r²SCAN predicts that Ta4FeNiB4 (No. 128) has a ΔH_f of -0.69 eV atom⁻¹.
GGA-PBE gives CsCl-type SmZn a V/N of 24.1 Å3/atom. In experiments on it, the volume is 23.76 Å³/atom (diffraction).
r2SCAN+U predicts that Ra2MnSiO6 (No. 26) has a mass density of 6.51 g/cm^3 and a ΔE vs. competing phases of 54 meV per atom.
r²SCAN gives LuCu3S3 (No. 148) a mass density of 6.45 g/cm^3, a ΔE vs. competing phases of 7 meV per atom and a cohesive energy E_c of 4.52 eV atom⁻¹. When LuCu3S3 (trigonal, P-3) is measured, the density is 6.47 g/cm³ (X-ray).
r²SCAN gives LiNiAl2 (Fm-3m) a V/N of 12.4 Å3/atom.
r2SCAN+U predicts that LiMn2AsO6 (No. 146) has a maximum local magnetic moment of 4.13 Bohr magnetons, a spontaneous magnetization of 0.00 T and an energy of the lowest non-ferromagnetic order relative to the ferromagnetic state of -1 meV per magnetic atom.
r²SCAN gives Cs2Au2BeAs2 (C2/m) a V/N of 35.2 Å3/atom.
r²SCAN gives Fe5CoGa2 (P4/mmm) a net magnetization of 1.77 μB per atom.
r²SCAN gives K2NaNbO4 (P21/m) a V/N of 17.3 Å3/atom.
optB86b-vdW gives NbI2Br3 (No. 194) a ΔH_f of -0.61 eV atom⁻¹.
HSE predicts that Y2O2S (No. 38) has a theoretical smallest valence-to-conduction band separation at the same k-point of 4.16 eV.
r2SCAN+U gives Cs5Rb2Ni2F11 (No. 107) a mass density of 4.79 g/cm^3 and a ΔE vs. competing phases of 11 meV per atom.
rev-vdW-DF2 gives SiBr2F2 (No. 43) a net magnetization of 0.00 μB per atom.
HSE gives double perovskite K2NaGaF6 a theoretical band gap of 8.71 eV.
GGA-PBE predicts that Ti5MnFe4Pt2 (P4/mmm) has a net magnetization of 0.00 μB per atom.
r2SCAN+U gives FePdF6 (R-3) a V/N of 12.6 Å3/atom.
r2SCAN+rVV10 gives Na2IrO4 (No. 55) a ΔH_f of -1.30 eV atom⁻¹.
r2SCAN+rVV10 gives KC6F (No. 187) a V/N of 12.0 Å3/atom.
r²SCAN gives Ba2LaNbO6 (R-3) a ΔH_f of -3.29 eV atom⁻¹.
GGA-PBE predicts that LaIr3Si2 (No. 191) has a G of 106 GPa and an E of 270 GPa.
r²SCAN predicts that NaCrOS (No. 109) has a mass density of 3.76 g/cm^3, a ΔE vs. competing phases of 196 meV per atom and a cohesive energy E_c of 4.17 eV atom⁻¹.
r²SCAN predicts that Ba2NdZn6 (No. 74) has a ΔH_f of -0.30 eV atom⁻¹.
r²SCAN gives RbLiCrO4 (P63) a ΔH_f of -2.16 eV atom⁻¹.
r2SCAN+rVV10 gives ordered AgTe0.5S1.5 (No. 2) a ΔH_f of -0.07 eV atom⁻¹.